Simulation summary

HSEsol run on MgMn2Te3 in No. 164, on the lattice of CdMn2Te3 finished: theoretical minimum direct energy gap = 2.143 eV, highest spin moment of any atom = 4.477 Bohr magnetons
TPSS run on Y3ScO6 in No. 156 finished: theoretical minimum direct energy gap = 4.292 eV
DFT-PBEsol run on AgTaS3 in No. 161 finished: theoretical minimum direct energy gap = 0.853 eV
PBE0@PBE run on Ga2AlP3 in No. 119 finished: theoretical minimum direct energy gap = 3.167 eV
DFT-PBEsol run on GaAl2N3 in P3m1, +1% biaxial strain in the (11-20) plane finished: theoretical minimum direct energy gap = 2.767 eV; vs lab value: GaAl2N3 (alloy, P63mc): band gap 4.87 eV (film, optical transmittance and reflectance)
HSE06@PBE run on WMoSe4 in P-3m1, at 6 GPa finished: theoretical minimum direct energy gap = 2.058 eV; vs lab value: WMoSe4 (alloy, P63/mmc) at ambient pressure: smallest direct gap 1.6 eV (80 K, reflectance)
DFT-HSE06 run on ordered In0.5Al0.5As0.5Sb0.5 in No. 156 finished: theoretical minimum direct energy gap = 0.672 eV
PBE0@PBE run on ordered Ge0.25Si0.75O2 in No. 5 finished: theoretical minimum direct energy gap = 7.715 eV